Calculated properties

ordered Ga0.25Al0.75Sb (Amm2), tellurium substituting for antimony (Te_Sb) (next to 4 Al), sublattice concentration 1/16 / HSE / theoretical largest energy gap near the Fermi level: 1.131 eV / theoretical electronic gap between occupied and empty levels: 0.000 eV
wurtzite-stannite MgCu2SiS4, silver substituting for copper (Ag_Cu), x_Ag = 25% / sX-LDA / theoretical largest energy gap near the Fermi level: 2.808 eV / theoretical electronic gap between occupied and empty levels: 2.808 eV; vs observed: undoped MgCu2SiS4 (Pmn21): band gap 3.2 eV (powder, UV/Vis/NIR diffuse reflectance)
In4Ag3AuAs8 (P-1) / GGA-PBEsol / D_calc: 7.561 g/cm³ / average distance from each atom to its closest neighbor: 2.579 Å / a-axis length: 6.315 Å / unit-cell edge length b: 7.997 Å / length of lattice vector c: 8.465 Å / mean nearest-neighbour (NN) distance of gold for a coordination number of 6: 2.705 Å
CaSiN2 (I-42d), (110) surface, 7.4 Å film / r²SCAN / specific surface energy: 1.6 J/m²
HfZrSnN (P-6m2), neutral Hf vacancy, 32-atom cell / GGA-PBEsol / D(E) averaged from about 0.4 eV below to about 0.4 eV above EF: 0.406 states/eV per atom
Rb2NaLaF6 (I4/m), (100) surface, 12.7 Å film / HSE / CBM depth below vacuum: 1.3 eV
WMoCu2Al8 (P312), In substituting for Al (next to 6 Al, 3 Cu and 3 W), 1 in 24 / PET-OMat-S (machine-learned potential) / substitution energy: 1.1 eV
(110) Zr2Ti2CrN5 surface (I4mm), 8.7 Å thick / MS-B86bl (remark: not the ground state) / magnetization M: 0.3 μ_B/atom
(110) FeCoPt4Ni4 surface (P4mm), 5.6 Å thick / r²SCAN / D(E) averaged from about 0.2 eV below to about 0.2 eV above EF: 0.906 states/eV per atom / spin polarization near the Fermi level: -62.43 % / largest local magnetic moment (spin contribution): 3.337 μB
Rb4IrO4 (C2/m) / GGA-PBEsol / bulk modulus B0: 29 GPa
Ti2AlC MAX phase (P63/mmc), Pt substituting for Ti, 6.25% Pt / HSE / D(E) averaged from about 0.4 eV below to about 0.4 eV above EF: 0.292 states/eV per atom
In7P2As4Sb (R3m), neutral antimony on the arsenic site (Sb_As) (site 3 of 4), 42-atom supercell, referenced to the pure elements / GGA-PBEsol (remark: doubtful: it relaxed to a cell whose proportions differ from the given one's by over 8%) / E_form: 0.4 eV
carborundum (SiC) (P4_2/mnm) / HSE / atomic volume: 11 A^3/atom; vs observed: SiC (24-layer polytype, R3m): volume 10.37 Å³/atom (diffraction)
Y5PdIn4 (P4/mmm) / r²SCAN / atomic volume: 26 A^3/atom
TiNi8 (I4/mmm) / r²SCAN / magnetization M: 0.4 μ_B/atom
Ir4Co6NiPtAl4 (Fmmm) / GGA-PBEsol / magnetization M: 0.6 μ_B/atom